Computed values

Sc2PdO3S in P-6m2 by r²SCAN => theoretical energy band gap 0.00 eV
hexagonal Ni3Pt in No. 187 by SCAN => electronic DOS in a window of about ±0.2 eV centered on the Fermi energy 0.762 states/eV per atom, mean Fermi speed 3.756 10⁵ m/s, degree of spin polarisation around E_F -56.06 %, maximum atom-resolved spin moment 1.054 μB
tetragonal TiNiAl2 in No. 139, uniaxial [001] strain of +1.5% by PBE (remark: without LO-TO splitting) => highest optical phonon frequency at Γ 346 1/cm
monoclinic Ge4SSe3 in No. 6 by rev-vdW-DF2 => min. Ge–1NN distance 2.435 Å, longest Ge bond length in the first coordination shell 2.601 Å
orthorhombic SnGeO4 in No. 65, +2% isotropic strain within the (001) plane by CHGNet 0.3.0 (machine-learned potential) => lowest optical phonon frequency at Γ (imaginary shown as negative) 110.1 1/cm
rhombohedral V2MnCoAs2 in No. 160, -1.5% isotropic strain within the (11-20) plane by PBE+U => V/N 13.9 Å³ per atom
Ge2Y2Te5 in P-3m1 by rev-vdW-DF2 => V/N 30.9 Å³ per atom
rhombohedral InGaAs2 in No. 160, -3% isotropic strain within the (0001) plane by PBE => V/N 25.5 Å³ per atom
orthorhombic germanium monosulfide in No. 62 by GLLB-SC (remark: doubtful: the k-points may have missed a band edge, or a crossing of bands) => hole effective mass m_h* harmonically averaged over directions 0.648 m0; vs measured: hole mass = 1.59 m_e (orthorhombic layered, along b, 77 K, ARPES)
TiMo in Cmmm, -1% biaxial strain in the (001) plane by revPBE => theoretical energy band gap 0.00 eV
trigonal HfZrS3Se in No. 156, +1.2% isotropic strain within the (0001) plane by HSE06@PBE => theoretical E_g^dir 2.333 eV
cubic K2AgAlCl6 in No. 225 by PBE => K_0 29 GPa
WN in P63/mmc by PBE => electronic DOS in a window of about ±0.2 eV centered on the Fermi energy 0.407 states/eV per atom, mean Fermi speed 7.963 10⁵ m/s, energy per atom referenced to the WC-type structure -104.3 meV per atom, arithmetic mean of the Voigt and Reuss shear moduli 240.4 GPa, VRH Young's modulus 596.9 GPa, VRH Poisson's ratio 0.241; vs measured: WN (phase not stated): Young's modulus = 390 GPa (single crystal)
orthorhombic BaSrAl8 in No. 65, uniaxial [100] strain of -0.8% by SevenNet-0 (machine-learned potential) => total energy per atom referenced to zero strain 0.114 meV per atom, uniaxial stress (tension positive) -0.203 GPa
BaPbZr2O6 in Pmm2, -3% biaxial strain in the (010) plane by PBE => lattice constant a 4.079 Å, unit cell dimension b 8.574 Å, lattice parameter c 4.120 Å, mass density 7.179 g/cm3, average nearest-neighbor distance ⟨d_NN⟩ 2.177 Å, min. Ba–1NN distance 2.866 Å
tetragonal Sn5MgO6 in No. 99 by r2SCAN+rVV10 => hole effective mass m_h* harmonically averaged over directions 1.326 m0